Computed values

compound & symmetry & case & functional & result & observed \\
\hline
ZrSSe & P3m1, no. 156 & - & PBE+D3(BJ) & density 4.848 g/cm3; nearest-neighbor distance averaged over all atoms 2.613 Å; lattice constant a 3.687 Å; unit-cell parameter c 17.65 Å; mean bond length between the Zr site and its 6 nearest neighbours 2.621 Å & - \\
AlBNAs & Pmm2, no. 25 & - & DFT-PBEsol & density 4.337 g/cm3; nearest-neighbor distance averaged over all atoms 1.816 Å; lattice constant a 2.715 Å; b 3.571 Å; unit-cell parameter c 5.003 Å; mean bond length between the Al site and its 2 nearest neighbours 1.954 Å & - \\
PdPtSe2 & R3m & - & rev-vdW-DF2 & density 9.688 g/cm3; nearest-neighbor distance averaged over all atoms 2.457 Å; lattice constant a 3.762 Å; mean bond length between the Se site and its 3 nearest neighbours 2.457 Å & - \\
Sn$_2$SiGeTe$_8$ & Imm2, no. 44 & - & DFT-PBEsol & density 6.034 g/cm3; nearest-neighbor distance averaged over all atoms 2.780 Å; lattice constant a 9.532 Å; b 9.652 Å; unit-cell parameter c 8.130 Å; average distance from the Te site to its first coordination shell 2.966 Å & - \\
Hf$_3$CrN$_4$ (hafnium chromium nitride) & C2/m, no. 12 & - & DFT-PBEsol & density 12.45 g/cm3; nearest-neighbor distance averaged over all atoms 2.159 Å; lattice constant a 10.20 Å; b 3.152 Å; unit-cell parameter c 5.426 Å; lattice angle β of the conventional cell 100.1 deg & - \\
Tl$_2$Ga$_2$SeTe$_3$ & Fmm2, no. 42 & - & DFT-PBEsol & density 7.342 g/cm3; nearest-neighbor distance averaged over all atoms 2.746 Å; lattice constant a 6.668 Å; b 11.63 Å; unit-cell parameter c 11.78 Å; mean bond length between the Tl site and its 10 nearest neighbours 3.463 Å & - \\
BaAl$_2$HfO$_6$ (barium aluminum hafnium oxide) & R3, no. 146 & - & DFT-PBE & density 6.692 g/cm3; nearest-neighbor distance averaged over all atoms 2.003 Å; lattice constant a 5.366 Å; unit-cell parameter c 13.91 Å; average distance from the Al site to its first coordination shell 1.961 Å & - \\
Cd$_2$HgSe$_3$ (cadmium mercury selenide) & P3m1, no. 156 & - & DFT-PBEsol & density 6.430 g/cm3; nearest-neighbor distance averaged over all atoms 2.643 Å; lattice constant a 4.323 Å; unit-cell parameter c 10.57 Å; mean bond length between the Se site and its 4 nearest neighbours 2.646 Å & - \\
In$_2$AuSb$_3$ (indium gold antimonide) & Cm, no. 8 & P1-type ordering & DFT-PBEsol & density 6.734 g/cm3; nearest-neighbor distance averaged over all atoms 2.720 Å; lattice constant a 7.831 Å; b 13.48 Å; unit-cell parameter c 7.876 Å; lattice angle β of the conventional cell 110.0 deg & - \\
Hg2SeTe & R3m & - & DFT-PBE & density 7.476 g/cm3; nearest-neighbor distance averaged over all atoms 2.755 Å; lattice constant a 4.573 Å; unit-cell parameter c 22.36 Å; mean bond length between the Hg site and its 4 nearest neighbours 2.800 Å & - \\
Sn$_2$ZrTiO$_6$ (tin zirconium titanium oxide) & Pmm2, no. 25 & - & DFT-PBEsol & density 5.801 g/cm3; nearest-neighbor distance averaged over all atoms 1.998 Å; lattice constant a 3.945 Å; b 7.822 Å; unit-cell parameter c 4.384 Å; mean bond length between the Sn site and its 8 nearest neighbours 2.625 Å & - \\
Ge2Sc2Te5 & R3m & - & rev-vdW-DF2 & density 5.592 g/cm3; nearest-neighbor distance averaged over all atoms 2.842 Å; lattice constant a 4.086 Å; unit-cell parameter c 53.81 Å; mean bond length between the Sc site and its 6 nearest neighbours 2.928 Å & - \\
Sb$_4$Te$_2$Se & R$\bar{3}$m, no. 166 & - & DFT-PBEsol & density 6.557 g/cm3; nearest-neighbor distance averaged over all atoms 2.969 Å; lattice constant a 4.242 Å; unit-cell parameter c 40.04 Å; average distance from the Sb site to its first coordination shell 2.966 Å & - \\
B2 FeRh & Pm-3m & -4.5% biaxial strain in the (001) plane & DFT-PBEsol & density 10.22 g/cm3; nearest-neighbor distance averaged over all atoms 2.568 Å; shortest Rh–neighbor distance in the first coordination shell 2.568 Å; longest Rh–X distance (X = first-shell neighbor) 2.568 Å; lattice strain perpendicular to the (001) planes 8.570 % & - \\
C49 TiSi2 & Cmcm & - & DFT-r2SCAN & density 4.066 g/cm3; nearest-neighbor distance averaged over all atoms 2.489 Å; lattice constant a 3.528 Å; b 13.51 Å; unit-cell parameter c 3.565 Å; mean bond length between the Ti site and its 10 nearest neighbours 2.658 Å & density 3.9 g/cm³ (C49); TiSi2 (Cmcm): a = 3.55, b = 13.49, c = 3.55 Å (film, X-ray diffraction, on the paper's own axes) \\
YGa$_4$N$_5$ (yttrium gallium nitride) & R$\bar{3}$m, no. 166 & - & DFT-PBE & density 6.749 g/cm3; nearest-neighbor distance averaged over all atoms 2.192 Å; lattice constant a 3.141 Å; unit-cell parameter c 37.83 Å; mean bond length between the Ga site and its 6 nearest neighbours 2.182 Å & - \\